1. CdIn2Se4 (P-42m): DFT-PBEsol a-axis length 5.782 angstrom, cell length c 5.922 angstrom, mass per unit volume 5.519 g/cm^3, average nearest-neighbor distance 2.613 angstrom, average distance between In and its 4 nearest neighbours 2.608 angstrom; vs observed: a = 5.823 Å (298 K, a = c), density = 5.54 g/cm³ (direct experimental density, not x-ray)
2. SnSi2Ge3 (Pmn2_1, No. 31), Sb incorporated on the Ge sublattice (SbGe) (next to 4 Si), 8.33% Sb doping: DFT (r2SCAN) a-axis length 4.127 angstrom, b-axis length 12.31 angstrom, cell length c 5.700 angstrom, ⟨d⟩ from the doped site to its 4 NNs 2.621 angstrom, change in average atomic volume 2.636 %
3. rock-salt CdS (Fm-3m): DFT-PBEsol a-axis length 5.406 angstrom, mass per unit volume 6.075 g/cm^3, average nearest-neighbor distance 2.703 angstrom, shortest interatomic distance 2.703 angstrom; vs observed: a = 5.464 Å (powder); CdS (greenockite, hexagonal, P63mc): density = 4.82 g/cm³
4. Ga2In2NAs3 (Pm, No. 6), Sn incorporated on the Ga sublattice (SnGa) (next to 2 N), 25% Sn doping: DFT-PBEsol a-axis length 6.540 angstrom, b-axis length 3.998 angstrom, cell length c 6.904 angstrom, ⟨d⟩ from the doped site to its 2 NNs 2.426 angstrom, change in average atomic volume 3.716 %
5. ordered AlP0.25As0.75 (R3m, No. 160), Se incorporated on the P sublattice (SeP), 1-in-4 replacement: DFT (r2SCAN) a-axis length 3.993 angstrom, cell length c 38.85 angstrom, ⟨d⟩ from the doped site to its 4 NNs 2.551 angstrom, change in average atomic volume 0.452 %
6. InS (Pnnm): DFT (r2SCAN) a-axis length 4.697 angstrom, b-axis length 10.67 angstrom, cell length c 3.964 angstrom; vs observed: a = 4.451, b = 10.65, c = 3.946 Å (orthorhombic, single crystal, 275 K, single-crystal X-ray diffraction, on the paper's own axes)
7. ordered In0.5Ga0.5N (P3m1, No. 156), +0.75% biaxial strain in the (0001) plane, indexed on the ordered cell: DFT (LDA) a-axis length 3.349 angstrom, cell length c 5.419 angstrom
8. B1 scandium nitride: DFT-PBEsol a-axis length 4.465 angstrom, mass per unit volume 4.400 g/cm^3, average nearest-neighbor distance 2.232 angstrom, shortest interatomic distance 2.232 angstrom; vs observed: a = 4.496 Å (NaCl type, 298 K), density = 4.21 g/cm³ (B1)
9. ordered Ge0.25Si0.75O2 (C2, No. 5), Ga incorporated on the Si sublattice (GaSi) (site 2 of 2), 1-in-6 replacement: DFT-PBEsol (remark: doubtful) a-axis length 7.171 angstrom, cell length c 6.993 angstrom, change in average atomic volume 3.612 %
10. ordered Hf0.5Ti0.5B (Pmn2_1, No. 31): DFT-PBEsol a-axis length 3.123 angstrom, b-axis length 6.268 angstrom, cell length c 4.730 angstrom, mass per unit volume 8.896 g/cm^3, average nearest-neighbor distance 2.121 angstrom, shortest interatomic distance 1.842 angstrom
11. ordered Hf0.5Ti0.5Si2 (P2_1/m, No. 11): DFT-PBEsol a-axis length 7.166 angstrom, b-axis length 3.596 angstrom, cell length c 7.182 angstrom
12. ordered Hf0.5Zr0.5O2 (P2_1, No. 4), N incorporated on the O sublattice (NO) (site 2 of 4), 6.25% N doping: DFT-PBEsol a-axis length 5.128 angstrom, b-axis length 5.195 angstrom, cell length c 5.260 angstrom, ⟨d⟩ from the doped site to its 3 NNs 2.123 angstrom, change in average atomic volume 0.420 %
13. Si3CGe2 (Imm2, No. 44): DFT-PBE a-axis length 3.640 angstrom, b-axis length 11.03 angstrom, cell length c 5.208 angstrom, mass per unit volume 3.837 g/cm^3, average nearest-neighbor distance 2.095 angstrom, shortest interatomic distance 1.916 angstrom
14. Al3Hf4 (Cmmm, No. 65): DFT-PBEsol a-axis length 5.312 angstrom, b-axis length 9.197 angstrom, cell length c 5.347 angstrom
15. PtSmSi3 (Fmm2, No. 42): DFT-PBE (remark: doubtful: the pseudopotential, basis or grid may have caused an error) a-axis length 6.082 angstrom, b-axis length 6.088 angstrom, cell length c 9.743 angstrom, mass per unit volume 7.912 g/cm^3, average nearest-neighbor distance 2.560 angstrom, average distance between Sm and its 17 nearest neighbours 3.274 angstrom
16. WMoSe3Te (P3m1), Cr substituting for Mo, 1 in 4: rev-vdW-DF2 (remark: doubtful) a-axis length 3.349 angstrom, cell length c 13.30 angstrom, ⟨d⟩ from the doped site to its 6 NNs 2.553 angstrom, change in average atomic volume -0.793 %